crystal & symmetry & system & measured & theory & remark & result \\
\hline
ordered SnS$_{1.25}$Se$_{0.75}$ & No. 8 & -3% biaxial strain in the (001) plane, other dimensions held & - & PBEsol & - & mean distance to the nearest neighbour 2.586 Å; shortest distance from Sn to its first shell of neighbours 2.552 Å; longest distance from Sn to its first shell of neighbours 2.684 Å \\
CN$_3$Ti$_4$ & No. 65 & +3.6% uniaxial strain along [001], other dimensions held & - & PBE & - & density of states within about 0.2 eV of the Fermi level 0.402 states/eV per atom; energy relative to the unstrained cell 18.91 meV/atom; uniaxial stress, positive in tension 16.83 GPa \\
CuAl & Pm-3m & - & - & r2SCAN & - & density of states within about 0.2 eV of the Fermi level 0.289 states/eV per atom; mean Fermi velocity 9.040 10⁵ m/s \\
InO$_6$Sc$_3$ & No. 6 & at 2 GPa & - & r2SCAN & - & mean electron mass 0.53 m_e \\
Al$_2$NP & No. 160 & - & - & LDA & - & volume 14.6 Å³/atom \\
Ba$_2$InO$_6$V & No. 123 & - & - & r²SCAN+rVV10 & - & energy of formation -2.69 eV/atom \\
GeRu & No. 194 & started as wurtzite & - & PBEsol & - & density 7.947 g/cm³; mean distance to the nearest neighbour 2.400 Å; lattice constant a 4.157 Å; lattice constant c 4.849 Å; shortest distance from Ru to another atom 2.400 Å \\
CaAl2ZrO6 & R32 & at 1.5 GPa & - & rigid-ion Morse (force field) & - & volume 9.9 Å³/atom \\
CuAlSe2 & Amm2 & - & - & PW91 & - & density of states within about 0.2 eV of the Fermi level 0.200 states/eV per atom; mean Fermi velocity 8.432 10⁵ m/s \\
Rb2PdF6 & Fm-3m & -2% biaxial strain in the (001) plane & unstrained Rb2PdF6 (Fm-3m): volume 17.48 Å³/atom (diffraction) & rev-vdW-DF2 & - & volume 17.2 Å³/atom \\
CO$_8$Si$_3$ & No. 42 & - & - & MACE-MPA-0 (machine-learned potential) & - & volume 15.7 Å³/atom \\
Tl$_3$AsSe$_3$ (thallium arsenic selenide) & No. 160 & -1% biaxial strain in the (10-10) plane & - & WC & - & mean electron mass 0.55 m_e \\
InAu7O4 & C2/m & - & - & r2SCAN & - & bulk modulus 80 GPa \\
La2Au4HgGe & R-3m & - & - & PBEsol+D3(BJ) & doubtful: it includes the strain energy of another functional's geometry & energy of formation -0.59 eV/atom \\
LuTaO$_4$ (lutetium tantalate) & No. 4 & - & - & WC & - & calculated band gap 3.16 eV \\
MnNbSi2 & P21 & +1.6% uniaxial strain along [010] & - & PBEsol & - & net moment 0.26 μB/atom \\
YScTa2O8 & C2 & +1.5% biaxial strain in the (001) plane & - & MACE-MPA-0 (machine-learned potential) & - & volume 12.2 Å³/atom \\
BeTe & F-43m & - & - & WC & doubtful: it includes the strain energy of another functional's geometry & energy relative to the wurtzite structure -4.42 meV/atom \\
CS$_2$Ti$_2$ & No. 139 & - & - & rVV10 & - & energy of formation -0.83 eV/atom \\
O$_4$TiW & No. 65 & - & - & PBE & - & bulk modulus 238 GPa \\
ordered Hg$_{0.25}$Zn$_{0.75}$S$_{0.75}$Se$_{0.25}$ & No. 156 & - & - & PBEsol & without LO-TO splitting & top optical phonon 332 cm-1 \\
2H-lead iodide & No. 164 & -3% biaxial strain in the (0001) plane & unstrained PbI2 (2H, P-3m1): a = 4.557, c = 6.979 Å; unstrained PbI2 (P-3m1): density 6.2 g/cm³ (300 K) & rev-vdW-DF2 & - & lattice constant a 4.434 Å; lattice constant c 7.230 Å; density 6.218 g/cm³; mean distance to the nearest neighbour 3.232 Å; shortest distance from I to its first shell of neighbours 3.232 Å; longest distance from I to its first shell of neighbours 3.232 Å \\
Mn$_4$O$_9$V$_2$ & No. 165 & - & - & r2SCAN & - & net moment 0.00 μB/atom \\
In$_2$N$_5$Sc$_2$Y & No. 160 & - & - & SevenNet-l3i5+D3(BJ) (machine-learned potential) & - & shear modulus (Hill average) 101.3 GPa; Young's modulus (Hill average) 257.0 GPa; elastic constant C11 327.8 GPa; elastic constant C12 119.1 GPa; elastic constant C13 112.7 GPa; elastic constant C33 321.7 GPa \\
InSb (indium antimonide) & - & 2D sheet & - & PBE+D3(BJ) & doubtful: it includes the strain energy of another functional's geometry & energy of formation 0.29 eV/atom \\
LiBiO$_3$ (lithium bismuthate) & No. 148 & - & - & MACE-MPA-0 (machine-learned potential) & - & volume 13.0 Å³/atom \\
CaHg$_2$O$_5$Sn & No. 156 & - & - & SevenNet-l3i5 (machine-learned potential) & doubtful: it includes the strain energy of another functional's geometry & energy of formation -0.96 eV/atom \\
HfTe2 & P-3m1 & - & - & PBE+D3(BJ) & - & density of states within about 0.2 eV of the Fermi level 0.295 states/eV per atom; mean Fermi velocity 5.129 10⁵ m/s; shear modulus (Hill average) 25.39 GPa; Young's modulus (Hill average) 60.32 GPa; elastic constant C11 77.56 GPa; elastic constant C12 13.53 GPa \\
ordered Sn$_{0.5}$Si$_{0.5}$O$_2$ & No. 5 & - & - & GLLB-SC & - & mean electron mass 0.76 m_e \\
AsHg$_2$I & No. 160 & - & - & LDA & - & energy of formation -0.16 eV/atom \\
ordered Mg$_{0.8}$Zn$_{0.2}$O & No. 166 & - & - & PBEsol & - & energy of formation -2.54 eV/atom \\
BrCs$_3$I$_2$ & No. 12 & +2% biaxial strain in the (010) plane & - & PBEsol & - & mean electron mass 0.29 m_e \\